Calculated properties

Fe4O5 (space group I4/m, no. 87) / DFT (PBEsol) / computed energy band gap 0.00 eV
AsKSeTe (space group R3m, no. 160) / rVV10 / computed energy band gap 0.79 eV
S3V (space group Cmcm, no. 63) / PBEsol+DMFT (remark: not the ground state) / computed energy band gap 0.00 eV
SSb (space group P6_3mc, no. 186) / HISS+SOC / computed energy band gap 0.00 eV
K2Te5 (space group C2/m, no. 12) / MS2 / computed energy band gap 0.37 eV
AsB4BiSb2 (space group Amm2, no. 38) / r2SCAN0 / computed energy band gap 1.72 eV
Zn4Cu3 (space group I4/mmm), +1.5% uniaxial strain along [110] / HSE06 hybrid DFT / computed energy band gap 0.00 eV
ZrNi2Cd5 (space group I4/mmm), on the lattice of ZrNi2Al5 / AM05 / computed energy band gap 0.00 eV
1T-NbSe2, -2.4% strain applied along the [11-20] axis / N12-SX / computed energy band gap 0.00 eV; vs experiment: unstrained NbSe2 (2H, P63/mmc): band gap 0 eV (a metal, no gap)
HfIrSi5 (space group P4/mmm) / WC / computed energy band gap 0.00 eV
BaHfPb2O6 (space group F-43m) / LDA (VWN) / computed energy band gap 2.48 eV
In7P5Sb2 (space group R3m, no. 160) / optB88-vdW / computed energy band gap 0.00 eV
AgCuP6Si4 (space group Cm, no. 8) / r2SCAN meta-GGA / computed energy band gap 0.00 eV
O10Pb3Sr4 (space group I4/mmm, no. 139), lattice fixed to that of Sr4Sn3O10 / DFT (PBEsol) / computed energy band gap 0.00 eV
Mg3Cu2Hg2P4 (space group P-3m1) / HSE06 hybrid DFT / computed energy band gap 0.00 eV
CsGeN (space group P4/nmm, no. 129) / HSE06 hybrid DFT / computed energy band gap 3.35 eV
C10H16N4O4 (space group P2_1/c, no. 14), under an applied pressure of 2 GPa / HSE06+D3(BJ) / computed energy band gap 4.76 eV
S2Se4TaW2 (space group P3m1, no. 156) / TM / computed energy band gap 0.00 eV
LiNbO2 (space group P63/mmc), -1.2% uniaxial strain along [11-20] / HSE06 hybrid DFT / computed energy band gap 2.38 eV
CuScSeTe (space group R3m, no. 160), -1.5% strain applied along the [11-20] axis / HSE06 hybrid DFT / computed energy band gap 0.61 eV
CoGeNi3Si3 (space group R3, no. 146) / PBEsol+DMFT / computed energy band gap 0.00 eV
Pb4Se3Te (space group P4mm, no. 99) / evGW0@r2SCAN / computed energy band gap 0.62 eV
dry ice (CO2) / GW (G0W0@PBE) / computed energy band gap 10.73 eV
CdHgZn3Se5 (space group Imm2), +3% biaxial strain in the (001) plane / r2SCAN meta-GGA / computed energy band gap 0.94 eV
AlGa2N3 (space group P3m1, no. 156), biaxially strained by -2% in the (0001) plane / HSE06 hybrid DFT / computed energy band gap 3.90 eV; vs experiment: AlGa2N3 (alloy, P63mc): band gap 4.09 eV (film, photoluminescence peak)
SbSiTe3 (space group P1, no. 1) / rev-vdW-DF2 / computed energy band gap 0.00 eV; vs experiment: SbSiTe3 (R-3): band gap 0.6 eV (powder, optical absorption edge)
PbZn4Se2Te3 (space group I-4m2) / r2SCAN meta-GGA / computed energy band gap 1.01 eV
LiFeSn2O6 (space group R3), spins up-up-down / HSE06 hybrid DFT / computed energy band gap 3.60 eV
Ba2GaZn (space group Imm2, no. 44) / HSE12s+SOC / computed energy band gap 0.00 eV
Mn3O2Sn2 (space group R-3m, no. 166) / DFT (PBEsol) / computed energy band gap 0.00 eV
CdGeK2 (space group Cmcm, no. 63), under an applied pressure of 2 GPa / DFT (PBEsol) / computed energy band gap 0.00 eV
C6H10ClNO2 (space group P-1, no. 2) / vdW-DF2 / computed energy band gap 5.13 eV